DFT results

mBJ run on SrIn2O4 in Ama2, +1.5% biaxial strain in the (001) plane, other dimensions held finished: computed E_gap = 3.33 eV [experiment: unstrained SrIn2O4 (tunnel structure, Pnma): band gap = 3.6 eV]
PBEsol run on Ru2Co3Si10 in #166, at a pressure of 7.5 GPa finished: computed E_gap = 0.00 eV
HSE06 run on In2VAsO8 in I-4 finished: computed E_gap = 3.90 eV
HSE12 run on Hg4GeSTe4 in #107, in the Pb4GeSTe4 lattice finished: computed E_gap = 0.00 eV
HSE06 run on AuCu2Al in #123, in the PdCu2Al lattice finished: computed E_gap = 0.00 eV
r2SCAN run on Ir2As3N in #4, in the Ir2P3N lattice finished: computed E_gap = 0.38 eV
HSE06 run on TiNbSe2Te2 in P3m1 finished: computed E_gap = 0.00 eV
mBEEF run on Zr3PtNiAgAl3 in #174 finished: computed E_gap = 0.00 eV
HSE06 run on Sr2MgCd3Sb2Bi2 in Cm finished: computed E_gap = 0.58 eV
TASK run on TaAl8 in #139, in the CrAl8 lattice finished: computed E_gap = 0.00 eV
HSE06 run on Fe4Sb4Se3S in #1, at a pressure of 5 GPa finished: computed E_gap = 1.24 eV
HSE06 run on Cd7HgS6Se2 in #156 finished: computed E_gap = 1.19 eV
RS-DDH+SOC run on krypton in #229 finished: computed E_gap = 11.63 eV [experiment: Kr (solid): band gap = 11.6 eV (ionization to conduction band bottom)]
PBEsol run on Mg5Zr4 in #139 finished: computed E_gap = 0.00 eV
PBEsol+DMFT run on paramelaconite (Cu4O3) finished: computed E_gap = 1.90 eV [experiment: Cu4O3 (I41/amd): band gap = 1.5 eV (film, optical absorption)]
r2SCANh run on RaNiCl6 in #166, in the RaPdCl6 lattice finished: computed E_gap = 1.03 eV
SOGGA run on Li2Y2SiS6 in #9 finished: computed E_gap = 2.31 eV
PBEsol run on calcium pentafluoroaluminate in #71 finished: computed E_gap = 7.11 eV
M06-SX run on Cd2Zn4Se3S3 in P1 finished: computed E_gap = 2.45 eV
r2SCAN run on SiSn in #186 finished: computed E_gap = 0.45 eV
HSE06 run on potassium pentachlorooxomolybdate(V) in #107, -1% uniaxial deformation along [100] finished: computed E_gap = 2.56 eV
PBEsol+DMFT run on Zr2CrMnCo2 in Cmcm finished: computed E_gap = 0.00 eV
HSE06+D3(BJ) run on niobium triselenide in #2, in the NbS3 lattice finished: computed E_gap = 0.00 eV [experiment: unstrained NbSe3 (P21/m): band gap = 0 eV (a metal, no gap)]
optB88-vdW run on C7H4BrNS in #4, at a pressure of 3 GPa finished: computed E_gap = 2.31 eV
LDA run on Cu2CrSe4 in #39 finished: computed E_gap = 0.00 eV
GW (G₀W₀@PBEsol) run on elemental selenium in #221 finished: computed E_gap = 0.00 eV [experiment: Se (trigonal): band gap = 1.8 eV (300 K, direct)]
r2SCAN+D4 run on C12Cl8N4Se2 in C2/m finished: computed E_gap = 0.28 eV
HISS run on ReCoIn in #107, in the MnCoIn lattice finished: computed E_gap = 0.00 eV
r2SCAN run on Ru6In5Sn in #65, -1% (001) biaxial strain finished: computed E_gap = 0.00 eV
HSEsol run on La2Ir3CuGa4 in #115, (110)-plane biaxial strain: +2%, cell clamped out of plane finished: computed E_gap = 0.00 eV
HSE06 run on Zr2TiPd2Ni2As4 in #6, -1.5% (001) biaxial strain finished: computed E_gap = 0.00 eV
HSE06 run on NbAs in I41md, +1.12% shear strain between [001] and [110] finished: computed E_gap = 0.00 eV [experiment: unstrained NbAs (I41md): band gap = 0 eV (a metal, no gap)]